Computed values

1. rhombohedral Ca2Y4SO7 (R3m, No. 160), constrained to the Ca2In4SO7 lattice: evGW0@r2SCAN computed band gap 5.66 eV
2. tetragonal Na2HgSnS4 (I-4, No. 82): DFT-PBEsol elastic constant C33 26.38 GPa, elastic constant C44 14.63 GPa, highest zone-centre vibration of the computed cell 339.7 cm⁻¹, Poisson's ratio (Hill average) 0.378, longitudinal speed of sound in a polycrystal 3.214 km/s, transverse speed of sound in a polycrystal 1.422 km/s
3. trigonal Hf2TiSiC4 (P3m1, No. 156): DFT-PBEsol volume 13.7 Å³/atom
4. hexagonal ZrAuGa (P6_3mc, No. 186): r2SCAN-L density of states within about 0.2 eV of the Fermi level 0.314 states/eV per atom
5. cubic GeSb (Fm-3m, No. 225): LAK computed band gap 0.00 eV
6. trigonal MgDyAlPb2 (P3m1, No. 156): DFT (r2SCAN) volume 27.7 Å³/atom
7. SrPt4O8 (R-3m): r2SCAN+rVV10 density of states within about 0.4 eV of the Fermi level 0.689 states/eV per atom
8. tetragonal ordered Sn0.75Ge0.25O2 (P-4m2, No. 115), P = 5 GPa: DD-r2SCANH computed smallest direct gap 5.128 eV
9. tetragonal Na2BF5 (I4_1/amd, No. 141): DFT-PBEsol bulk modulus 30 GPa
10. CaCd2In (Fm-3m): DFT (LDA) (remark: doubtful) mean Fermi velocity 10.25 10⁵ m/s
11. NiAgAl2 (R3m): DFT (r2SCAN) (remark: without LO-TO splitting) highest zone-center phonon frequency 357 cm-1
12. cubic LiYPdSn (F-43m, No. 216): PBE0 computed band gap 1.14 eV
13. monoclinic SnPbSi2O8 (C2/m, No. 12): r2SCAN50 computed smallest direct gap 6.249 eV
14. hexagonal FeNiP (P-62m, No. 189), +5.4% [11-20]/[0001] shear strain: SevenNet-l3i5 (machine-learned potential) lowest optical phonon at the zone centre (negative if imaginary) 58.92 cm⁻¹
15. hexagonal WC (P-6m2), -3% biaxial strain in the (11-20) plane: DFT-PBEsol volume 9.9 Å³/atom; vs observed: unstrained WC (P-6m2): volume 10.38 Å³/atom (300 K, diffraction)
16. rhombohedral Zr3N2 (R-3m, No. 166), P = 1.5 GPa: hybrid DFT (HSE06) volume 14.3 Å³/atom
17. hexagonal RhIn (P6_3/mmc, No. 194), constrained to the PdIn lattice: DFT (r2SCAN) density of states within about 0.2 eV of the Fermi level 0.923 states/eV per atom, Drude plasma energy (mean over directions) 3.461 eV, Drude plasma energy (in the basal plane) 3.593 eV, Drude plasma energy (along c) 3.183 eV, resistivity times mean free path, ρλ (mean over directions) 18.56 10⁻¹⁶ Ω m², resistivity times mean free path, ρλ (in the basal plane) 18.01 10⁻¹⁶ Ω m²
18. ZrTiSe4 (P2/m), -3% uniaxial strain along [010]: DFT (LDA) density of states within about 0.2 eV of the Fermi level 0.235 states/eV per atom
19. tetragonal ZrGeO4 (I4_1/a, No. 88), (001) biaxial strain, ε = +1.5%: HSE06+BSE refractive index at 589 nm with excitons 2.206
20. cubic In4Sb3Bi (P-43m, No. 215), (001) biaxial strain, ε = +3%: MACE-MPA-0 (machine-learned potential) energy relative to the unstrained cell 8.045 meV/atom, mean in-plane stress, positive in tension 1.166 GPa
21. plattnerite (PbO2), +1.5% axial strain along [100] at fixed cross-section: MACE-MPA-0 (machine-learned potential) energy relative to the unstrained cell 1.195 meV/atom, uniaxial stress, positive in tension 1.692 GPa
22. cubic HfNb2O7 (Pa-3, No. 205): TPSSh computed band gap 4.74 eV
23. β-HgS (F-43m, No. 216), +1.2% [110]/[001] shear strain: DFT (LDA) energy relative to the unstrained cell 0.264 meV/atom, shear stress 0.285 GPa
24. FrRuCl4F2 (P-1): DFT-PBEsol (remark: not the ground state) density 4.070 g/cm³, mean distance to the nearest neighbour 2.242 Å, lattice constant c 6.249 Å, mean distance from F to its nearest neighbour 1.885 Å, mean distance from Cl to its nearest neighbour 2.286 Å
25. monoclinic Sc2TlO4F (C2/m, No. 12): B3PW91 computed band gap 3.33 eV
26. orthorhombic Ca2Zn2Al (Immm, No. 71): PET-MAD-S 1.6 (machine-learned potential) formation energy -0.34 eV/atom
27. cubic LiAu2Si (Fm-3m, No. 225): DFT-PBEsol (remark: without LO-TO splitting) highest zone-center phonon frequency 365 cm-1
28. tetragonal ordered Ga0.2Al0.8N (I4/m, No. 87), +1.5% uniaxial strain parallel to [001]: DFT-PBEsol volume 8.6 Å³/atom
29. Sc2Zr2FeRuCo2 (I4mm), +1.2% biaxial strain in the (001) plane: DFT (r2SCAN) lattice constant a 4.546 Å, lattice constant c 12.48 Å, density 7.048 g/cm³, mean distance to the nearest neighbour 2.740 Å, shortest distance from Sc to its first shell of neighbours 2.765 Å, longest distance from Sc to its first shell of neighbours 3.214 Å
30. cubic Zn4OTe3 (P-43m, No. 215), (001) biaxial strain, ε = -1.5%: PET-OMAD-S (machine-learned potential) volume 22.7 Å³/atom
31. trigonal ordered Sn0.5Ge0.5 (P-3m1, No. 164), P = 1 GPa: vdW-DF3-opt1 density of states within about 0.2 eV of the Fermi level 0.233 states/eV per atom, mean Fermi velocity 4.529 10⁵ m/s
32. hexagonal SrMgAl4 (P6/mmm, No. 191): HISS computed band gap 0.00 eV